Calculated properties

BaCaHf2O6 (Fm-3m) was studied in PET-OMat-S (machine-learned potential), where its volume equals 14.3 Å³ per atom. C2TaTi (P4/mmm) was studied in MACE-MPA-0 (machine-learned potential), where its volume equals 10.7 Å³ per atom. FeIr3MnNi3 (P-4m2) was studied in PET-OMat-S (machine-learned potential), where its volume equals 12.6 Å³ per atom. Within DFT-PBEsol, AlCu2Se2 (I4/mmm) is found to have a volume of 17.2 Å³ per atom. hcp Ru was studied in DFT-PBE, where its volume equals 13.8 Å³ per atom. Measurements on it find a volume of 13.57 Å³/atom (diffraction). Within r2SCAN+rVV10, monoclinic MnS4Sb2 ((001) biaxial strain, ε = -1.5%) is found to have a volume of 23.2 Å³ per atom. In the lab, unstrained MnS4Sb2 (Pnma) shows a volume of 22.45 Å³/atom (diffraction). Within PET-OMAD-S (machine-learned potential), N4Nb3Zr (R-3m) (pressure: 2 GPa) is found to have a volume of 10.7 Å³ per atom. Within AM05, MoN2 (P63/mmc) is found to have a volume of 9.3 Å³ per atom. O4TiZr (Cmmm) ((001) biaxial strain, ε = -0.5%) was studied in PET-OMAD-S+D3(BJ) (machine-learned potential), where its volume equals 11.3 Å³ per atom. Within DFT-PBEsol, As2Ni4Zr (P42/mnm) ((001) biaxial strain, ε = -1%) is found to have a volume of 12.9 Å³ per atom. Fe2GaPrSb (I4mm) was studied in DFT (LDA) (remark: doubtful), where its volume equals 17.6 Å³ per atom. La4SbAs3 (Pm-3m) was studied in PET-MAD-S 1.6 (machine-learned potential), where its volume equals 30.7 Å³ per atom.